First-principles data

| formula | space group | experiment | theory | volume [Å³/atom] |
|---|---|---|---|---|
| PaCoPb | F-43m | - | DFT (r2SCAN) | 22 |
| Ba$_{3}$Sb$_{2}$As$_{2}$ | Fdd2, #43 | - | r2SCAN+rVV10 | 37 |
| KYHf3CN4 | P63mc | - | DFT (r2SCAN) | 14 |
| LiGaGe$_{6}$ | P6$_{1}$, #169 | - | r2SCAN+rVV10 | 22 |
| GdReB$_{2}$ | Pnma, #62 | - | r2SCAN+rVV10 | 13 |
| CsInHf$_{7}$O$_{16}$ | P1, #1 | - | DFT (r2SCAN) | 15 |
| Ti5Si3 | I4/mcm | Ti5Si3 (P63/mcm): volume = 15.57 Å³/atom (diffraction) | DFT-PBEsol | 15 |
| MnFe3GeSi3 | R3 | - | DFT (r2SCAN) | 12 |
| Mg$_{5}$Hg$_{2}$Ga | I4/mcm, #140 | - | DFT (r2SCAN) | 21 |
| S | P3$_{2}$21, #154 | S (Fddd): volume = 25.52 Å³/atom (diffraction) | optB86b-vdW | 24 |
| ZrNb4 | I4/m | - | DFT (r2SCAN) | 19 |
| NaAlTe2 | I4/mcm | - | r2SCAN+rVV10 | 29 |
| Ba$_{3}$Ta$_{2}$Si$_{2}$N$_{8}$ | Pca2$_{1}$, #29 | - | DFT (r2SCAN) | 17 |
| PbThTe$_{3}$ | Fddd, #70 | - | hybrid DFT (HSE06) | 41 |
| Pa2Fe3Co | Cm | - | DFT (r2SCAN) | 16 |
| LuCuO3 | P63cm | - | r2SCAN+U+rVV10 | 12 |